crystal; symmetry; system; lab value; functional; remark; highest phonon wavenumber at q = 0 (without LO–TO splitting) [cm⁻¹]
Pd-Pt-Sn compound Pd₂PtSn; P4/mmm, no. 123; (001) biaxial strain, ε = -4.5%; -; MACE-MPA-0 (machine-learned potential); without LO-TO splitting; 216
W-Rh compound WRh₂; Immm, no. 71; in the unit cell of WCo₂; -; PET-OMat-S (machine-learned potential); without LO-TO splitting; 312
ZnCdSSe; P3m1, no. 156; (0001) biaxial strain, ε = -0.8%; -; hybrid DFT (HSE06); without LO-TO splitting; 330
magnesium mercury zinc selenide (MgHgZn₂Se₄); P4̄m2, no. 115; -; -; PET-OMAD-S+D3(BJ) (machine-learned potential); without LO-TO splitting; 326
PbCs₂Cl₂At₂; I4/mmm, no. 139; under 6 GPa; -; BEEF-vdW; without LO-TO splitting; 227
titanium iron telluride (TiFeTe); F4̄3m, no. 216; -; -; PET-OMAD-S (machine-learned potential); without LO-TO splitting; 241
ordered RuGe₀.₂Si₀.₈; P4/mmm, no. 123; -; -; SevenNet-l3i5 (machine-learned potential); without LO-TO splitting; 352
ZrPtNi4; F-43m; at 7.5 GPa; -; DFT-PBEsol; without LO-TO splitting; 411
CdGeSe2; P4/mmm; -; -; DFT (r2SCAN); without LO-TO splitting; 154
ZnPbSrO₂ICl; Cm, no. 8; -; -; MACE-MPA-0 (machine-learned potential); without LO-TO splitting; 629
aluminum nitride (AlN); -; +1% strain along [0001], no Poisson relaxation; AlN (F-43m): highest zone-centre phonon = 646 cm⁻¹ (film, infrared spectroscopic ellipsometry); DFT (r2SCAN); without LO-TO splitting; 730
MgGeSb2; I-42d; at 1.5 GPa; -; LDA+SOC; without LO-TO splitting; 273
Ir-Zn compound Ir₃Zn; I4/mmm, no. 139; -; -; hybrid DFT (HSE06); without LO-TO splitting; 229
Mg-Ni-Ag compound Mg₂NiAg₃; R3̄m, no. 166; in the unit cell of Mg₂NiCu₃; -; PET-OMat-S (machine-learned potential); without LO-TO splitting; 448
Sc4P3Se; Pm-3m; -; -; SevenNet-l3i5 (machine-learned potential); without LO-TO splitting; 263
TiRhCu2; P4/mmm; -; -; PET-MAD-S 1.6 (machine-learned potential); without LO-TO splitting; 247